DFT results

Rb2KAs (space group P63/mmc) / WC / density of electronic states g(E) within roughly 0.2 eV on either side of the Fermi level: 0.601 states/eV per atom
ZrGe (space group Pnma), under biaxial strain of -0.75% in the (001) plane / WC / density of electronic states g(E) within roughly 0.2 eV on either side of the Fermi level: 0.239 states/eV per atom
AlB2-type TaB2 (space group P6/mmm) / LDA / density of electronic states g(E) within roughly 0.2 eV on either side of the Fermi level: 0.328 states/eV per atom / ⟨v_F⟩: 8.825 10⁵ m/s
Nb3GeN (space group Cmcm) / r2SCAN / density of electronic states g(E) within roughly 0.2 eV on either side of the Fermi level: 0.443 states/eV per atom
Y2GaAl4Si (space group Amm2), under biaxial strain of -0.75% in the (001) plane / LDA / density of electronic states g(E) within roughly 0.2 eV on either side of the Fermi level: 0.241 states/eV per atom
Y3CuAg2Ga3 (space group P-62m) / r2SCAN / density of electronic states g(E) within roughly 0.2 eV on either side of the Fermi level: 0.458 states/eV per atom
Lu3Co2Zn (space group P4/mmm) / r2SCAN / density of electronic states g(E) within roughly 0.2 eV on either side of the Fermi level: 0.552 states/eV per atom / spin polarisation in the vicinity of the Fermi level: 14.87 % / Hill shear modulus: 50.64 GPa / Young's modulus (Voigt–Reuss–Hill average): 125.9 GPa / elastic stiffness coefficient c11: 154.7 GPa / elastic stiffness coefficient c12: 43.42 GPa
MnPd3 (space group P63/mmc) / TASK / density of electronic states g(E) within roughly 0.2 eV on either side of the Fermi level: 0.728 states/eV per atom / maximum local spin moment: 4.341 μ_B [experiment: MnPd3 (phase not stated): ordered moment = 4 μB (for Mn, neutron diffraction)]
TiCoNiZn (space group F-43m) / r2SCAN / density of electronic states g(E) within roughly 0.2 eV on either side of the Fermi level: 0.844 states/eV per atom / ⟨v_F⟩: 2.821 10⁵ m/s
Ni2AgSn (space group Ama2), P = 2 GPa / TM / density of electronic states g(E) within roughly 0.2 eV on either side of the Fermi level: 0.626 states/eV per atom
Mo2FeB2 (space group P4/mbm), under biaxial strain of +0.8% in the (110) plane / mBEEF / density of electronic states g(E) within roughly 0.2 eV on either side of the Fermi level: 0.455 states/eV per atom / spin polarisation in the vicinity of the Fermi level: 6.70 % / maximum local spin moment: 2.088 μ_B
MgAlBr6 (space group Fm-3m) / PBEsol / density of electronic states g(E) within roughly 0.2 eV on either side of the Fermi level: 0.721 states/eV per atom
Mn2FeNi2CoAl2 (space group P-4m2) / TM / density of electronic states g(E) within roughly 0.2 eV on either side of the Fermi level: 0.409 states/eV per atom / spin polarisation in the vicinity of the Fermi level: 97.67 % / maximum local spin moment: 2.970 μ_B
MoSnS2Se2 (space group C2/m) / HSE06 / density of electronic states g(E) within roughly 0.2 eV on either side of the Fermi level: 0.306 states/eV per atom
Sr2PdAg (space group P4/mmm) / vdW-DF3-opt1 / density of electronic states g(E) within roughly 0.2 eV on either side of the Fermi level: 0.496 states/eV per atom / ⟨v_F⟩: 5.683 10⁵ m/s
ScCd2Zn (space group Fm-3m), using the ScAu2Zn cell parameters / PBEsol / density of electronic states g(E) within roughly 0.2 eV on either side of the Fermi level: 0.321 states/eV per atom / ⟨v_F⟩: 7.527 10⁵ m/s / Hill shear modulus: 40.05 GPa / Young's modulus (Voigt–Reuss–Hill average): 108.4 GPa / elastic stiffness coefficient c11: 145.1 GPa / elastic stiffness coefficient c12: 112.7 GPa
Fe3GaSn2 (space group P6/mmm) / SCAN (remark: not the ground state) / density of electronic states g(E) within roughly 0.2 eV on either side of the Fermi level: 0.390 states/eV per atom / spin polarisation in the vicinity of the Fermi level: -21.59 % / maximum local spin moment: 2.291 μ_B
Ti2Nb3Ru5 (space group P4/mmm) / LDA / density of electronic states g(E) within roughly 0.2 eV on either side of the Fermi level: 0.949 states/eV per atom
RuPtRhAl (space group F-43m) / PBEsol (remark: doubtful: the average over energy may be far from the value at the Fermi level itself, and can even change the other way) / density of electronic states g(E) within roughly 0.2 eV on either side of the Fermi level: 1.442 states/eV per atom
Ti6MnSb2 (space group P-62m) / AM05 / density of electronic states g(E) within roughly 0.2 eV on either side of the Fermi level: 1.139 states/eV per atom
MnGe (space group P213), all spins aligned parallel / rMGGAC / density of electronic states g(E) within roughly 0.2 eV on either side of the Fermi level: 0.429 states/eV per atom / spin polarisation in the vicinity of the Fermi level: -8.04 % / maximum local spin moment: 2.777 μ_B [experiment: MnGe (B20, P213): ordered moment = 1.81 μB (for Mn, neutron powder diffraction)]
Mn3Fe2Ni (space group P3m1) / revTPSS / density of electronic states g(E) within roughly 0.2 eV on either side of the Fermi level: 1.155 states/eV per atom / spin polarisation in the vicinity of the Fermi level: -43.83 % / maximum local spin moment: 3.287 μ_B
YFe2Ge2 (space group I4/mmm), on the lattice of YPt2Ge2 / PBEsol / density of electronic states g(E) within roughly 0.2 eV on either side of the Fermi level: 1.239 states/eV per atom / spin polarisation in the vicinity of the Fermi level: -51.22 % / maximum local spin moment: 2.056 μ_B
AlIn2N2P (space group P3m1) / HSE06 / density of electronic states g(E) within roughly 0.2 eV on either side of the Fermi level: 0.072 states/eV per atom
Ti2Sn (space group P63/mmc), uniaxially strained by +3% along [11-20] / rMS-RPBEl / density of electronic states g(E) within roughly 0.2 eV on either side of the Fermi level: 0.581 states/eV per atom
ScNb2Al4 (space group I4/mmm) / optB88-vdW / density of electronic states g(E) within roughly 0.2 eV on either side of the Fermi level: 0.476 states/eV per atom
Ag3Cu2NiIn2 (space group R3m), P = 15 GPa / PBEsol / density of electronic states g(E) within roughly 0.2 eV on either side of the Fermi level: 0.283 states/eV per atom
Ti2Fe (space group I4/mmm), under biaxial strain of +0.5% in the (110) plane / PBEsol / density of electronic states g(E) within roughly 0.2 eV on either side of the Fermi level: 1.188 states/eV per atom / ⟨v_F⟩: 2.471 10⁵ m/s / strain energy: 0.209 meV/atom / direction-averaged in-plane stress σ_ip (positive for tension): 1.103 GPa
Hf2VIn (space group P4/mmm) / r²SCAN+rVV10 / density of electronic states g(E) within roughly 0.2 eV on either side of the Fermi level: 0.971 states/eV per atom / ⟨v_F⟩: 3.027 10⁵ m/s
CaTiPt6 (space group P4/mmm) / PBEsol / density of electronic states g(E) within roughly 0.2 eV on either side of the Fermi level: 0.702 states/eV per atom
FeV2TeSe5 (space group Cm), on the lattice of FeV2TeS5 / vdW-DF2 / density of electronic states g(E) within roughly 0.2 eV on either side of the Fermi level: 0.569 states/eV per atom / spin polarisation in the vicinity of the Fermi level: -41.53 % / maximum local spin moment: 1.976 μ_B
Ti (space group P6/mmm) / rVV10 / density of electronic states g(E) within roughly 0.2 eV on either side of the Fermi level: 1.034 states/eV per atom / ⟨v_F⟩: 2.154 10⁵ m/s